First-principles data

| crystal | symmetry | experiment | method | result |
|---|---|---|---|---|
| alpha-PbO2 | Pbcn | density 9.8 g/cm³ (α, columbite, X-ray density) | r2SCANh | calculated least direct gap 0.22 eV; density 9.82 g/cm³; energy above competing phases -35 meV/atom |
| orthorhombic KNaTe | #62 | - | HSE06+D3 | calculated least direct gap 3.13 eV; calculated band gap with spin-orbit coupling 2.91 eV; density 3.39 g/cm³; energy above competing phases -62 meV/atom |
| trigonal Ga₂Al₄O₉ | #165 | - | HSE06 | calculated least direct gap 6.68 eV |
| orthorhombic KCuZnTe₂ | #62 | - | HSE06 | calculated least direct gap 1.49 eV; calculated band gap with spin-orbit coupling 1.34 eV |
| tetragonal Ag₂HgSiSe₄ | #82 | - | HSE06 | calculated least direct gap 1.38 eV |
| monoclinic CuCdAlS₃ | #8 | - | HSE06 | calculated least direct gap 1.97 eV; calculated band gap with spin-orbit coupling 1.97 eV |
| orthorhombic Ag₃PSe₄ | #31 | - | HSE06 | calculated least direct gap 1.54 eV; calculated band gap with spin-orbit coupling 1.40 eV |
| orthorhombic barium bromoiodide | #62 | band gap 5.58 eV (measured exciton peak), optical gap 5.3 eV (78 K) | HSE06 | calculated least direct gap 4.44 eV; calculated band gap with spin-orbit coupling 4.15 eV |
| orthorhombic silver metasilicate | #19 | - | HSE06 | calculated least direct gap 2.03 eV; calculated band gap with spin-orbit coupling 2.01 eV |
| alpha-LiAlO2 | R-3m | - | r2SCAN | calculated least direct gap 7.63 eV |
| trigonal Mg₄ZnSe₅ | #156 | - | HSE06 | calculated least direct gap 2.96 eV |
| X2-Y2SiO5 | C2/c | optical gap 6.69 eV (8 K), density 4.54 g/cm³ | HSE06 | calculated least direct gap 6.48 eV; calculated band gap with spin-orbit coupling 6.48 eV; density 4.41 g/cm³; energy above competing phases -34 meV/atom |
| tetragonal AgHg₂AlTe₄ | #121 | - | HSE06 | calculated least direct gap 0.97 eV; calculated band gap with spin-orbit coupling 0.70 eV |
| cubic perovskite strontium germanate | - | smallest direct gap 3.5 eV (cubic perovskite), band gap 2.8 eV (cubic perovskite) | HSE06 | calculated least direct gap 2.73 eV; calculated band gap with spin-orbit coupling 2.01 eV |
| tetragonal Be₂TeSe | #122 | - | HSE06 | calculated least direct gap 2.93 eV; calculated band gap with spin-orbit coupling 2.72 eV |
| monoclinic Ag₂In₂Te₃Se | #5 | - | r2SCANh | calculated least direct gap 1.03 eV; density 5.82 g/cm³; energy above competing phases 7 meV/atom |